Calculated properties

| Crystal | Space group | System | Theory | Result | lab value |
|---|---|---|---|---|---|
| tetragonal YZnPO | #129 | - | DFT-HSE06 | theoretical band gap 2.1 eV | - |
| MgGa2GeO6 | R3 | - | WC | formation energy -2.1 eV/atom | - |
| orthorhombic lithium magnesium chloride (Li₂MgCl₄) | #65 | - | WC | hole mass (harmonic mean over directions) 1.394 m_e; shear modulus (Hill average) 17.59 GPa; Young's modulus (Hill average) 42.61 GPa; highest zone-centre vibration of the computed cell 404.0 cm⁻¹; Poisson's ratio (Hill average) 0.211; longitudinal speed of sound in a polycrystal 4.672 km/s | - |
| cubic In₄SbBi₃ | #215 | - | DFT-HSE06 | lowest optical phonon at the zone centre (negative if imaginary) 27.77 cm⁻¹ | - |
| hexagonal Mg-Y-Al compound MgYAl | #194 | - | DFT-r2SCAN | formation energy -0.3 eV/atom | - |
| Ti6GaC | R-3 | - | DFT-HSE06 | theoretical band gap 0.0 eV | - |
| orthorhombic Fe-Ga compound Fe₅Ga | #65 | -0.8% biaxial strain parallel to (001) | DFT-r2SCAN | lowest optical phonon at the zone centre (negative if imaginary) 114.2 cm⁻¹ | - |
| A-type lanthanum oxide | - | -1.5% uniaxial deformation along [112̄0] | MS1 | volume 16 Å³/atom | unstrained La2O3 (Ia-3): volume 18.62 Å³/atom (diffraction) |
| orthorhombic Mg-Dy-Co compound MgDy₂Co₂ | #71 | under 1.5 GPa pressure | PET-OMat-S (machine-learned potential) | volume 19 Å³/atom | - |
| tetragonal LiCu₂SbS₄ | #121 | lattice parameters set to LiCu₂BiS₄ values | DFT-r2SCAN | mean distance to the nearest neighbour 2.355 Å; mean distance from the Sb site to its 4 nearest neighbours 2.422 Å | - |
| Hg4SSeTe2 | P3m1 | - | Stillinger-Weber (force field) | volume 30 Å³/atom | - |
| Sc2AlN3 | P-3m1 | - | DFT-r2SCAN | shear modulus (Hill average) 158.9 GPa; Young's modulus (Hill average) 386.8 GPa; elastic constant C11 457.0 GPa; elastic constant C12 129.2 GPa; elastic constant C13 93.53 GPa | - |
| cubic Zr₃GeO₈ | #215 | lattice parameters set to Zr₃SnO₈ values | MVS | theoretical smallest direct gap 4.463 eV | - |
| orthorhombic cesium silver chloride (CsAg₂Cl₃) | #71 | - | DFT-r2SCAN | static dielectric constant 8 | - |
| tetragonal Zr-Ga compound ZrGa | #123 | - | BEEF-vdW | volume 19 Å³/atom | ZrGa (I41/amd): volume 19.20 Å³/atom (diffraction) |
| cubic aluminum arsenide | - | +1.5% biaxial strain parallel to (110) | PET-OMat-S (machine-learned potential) | volume 24 Å³/atom | unstrained AlAs (F-43m): volume 22.67 Å³/atom (diffraction) |